First-principles data

Calculations on Ge<sub>4</sub>Se<sub>2</sub>STe in Cmmm, orthorhombic with r2SCAN meta-GGA yield a mean atomic volume of 23 Å³ per atom.
With HSE06 hybrid DFT, we obtain for Fe<sub>2</sub>Co in I4/mmm, tetragonal (at 4 GPa) a mean atomic volume of 12 Å³ per atom.
Calculations on InAlSTe in Pm, monoclinic (biaxially strained by -1% in the (001) plane) with PET-OMAD-S+D3(BJ) (machine-learned potential) (remark: doubtful: it relaxed to a cell whose proportions differ from the given one's by over 8%) yield a mean atomic volume of 23 Å³ per atom.
With r2SCAN+D3(BJ), we obtain for Ti<sub>3</sub>Se<sub>2</sub> in I4/mmm, tetragonal a mean atomic volume of 18 Å³ per atom.
Calculations on tetragonal tungstic oxide in P4/ncc, tetragonal with MACE-MPA-0 (machine-learned potential) yield a mean atomic volume of 14 Å³ per atom. Experimentally, WO3 (P4/ncc) has a volume of 13.74 Å³/atom (diffraction).
With r2SCAN meta-GGA, we obtain for Ta2O5 in C2/m (at 9 GPa) a mean atomic volume of 13 Å³ per atom. Measurements on Ta2O5 (Pmmm) at ambient pressure find a volume of 12.73 Å³/atom (diffraction).
Calculations on CdHg<sub>2</sub>Zn<sub>2</sub>S<sub>5</sub> in R3m, rhombohedral with HISS+SOC yield a mean atomic volume of 23 Å³ per atom.
Calculations on TiSnPtS6 in R3 (-2.4% biaxial strain in the (0001) plane) with rVV10 yield a mean atomic volume of 21 Å³ per atom.
Calculations on Zn4Hf3SnO12 in P-1 with DFT (PBEsol) yield a mean atomic volume of 11 Å³ per atom.
With DFT (PBEsol), we obtain for RuPt<sub>5</sub> in Cmmm, orthorhombic a mean atomic volume of 15 Å³ per atom.
Calculations on RbYS2 in R-3m (at 1 GPa) with DFT-LDA yield a mean atomic volume of 25 Å³ per atom. When RbYS2 (R-3m) at ambient pressure is measured, the volume is 26.95 Å³/atom (302 K, diffraction).
With HISS, we obtain for Sc<sub>4</sub>AsP<sub>2</sub>Te in Cmmm, orthorhombic a mean atomic volume of 21 Å³ per atom.